Calculated properties

compound & symmetry & case & functional & computed energy band gap [eV] & experiment \\
\hline
Ag$_2$In$_2$SeTe$_3$ & C2 & - & HSE06 & 0.96 & - \\
CaHfGeO$_5$ & C2/c & +1% biaxial strain in the (001) plane & RS-DDH+SOC & 6.54 & - \\
Mg3SnTe4 & R-3m & - & HSE06 & 0.23 & - \\
Ba$_2$Ca$_2$As$_2$O & I4/mmm & - & SCAN & 0.83 & - \\
Li7TaO6 & R3 & +1.2% uniaxial strain along [0001] & WC & 4.40 & - \\
CaBiSe$_3$ & C2/m & - & PBEsol & 1.22 & - \\
GaAl$_2$N$_3$ & Imm2 & - & GW (G0W0@r2SCAN) & 4.79 & GaAl2N3 (alloy, P63mc): band gap 4.87 eV (film, optical transmittance and reflectance) \\
HfZrAu$_2$Al$_2$ & Amm2 & - & mBEEF & 0.00 & - \\
CsRbBi$_2$S$_4$ & C2 & +2.4% shear strain between [100] and [010] & HSE06 & 2.63 & - \\
MgCdMn4Te6 & P3m1 & on the lattice of MgCdZn4Te6 & HSEsol & 1.38 & - \\
MgHg$_2$Zn$_2$Te$_5$ & R3m & on the lattice of CdHg2Zn2Te5 & DD-r2SCANH+SOC & 0.87 & - \\
In$_6$AlAs$_6$Sb & R3m & - & AM05 & 0.00 & - \\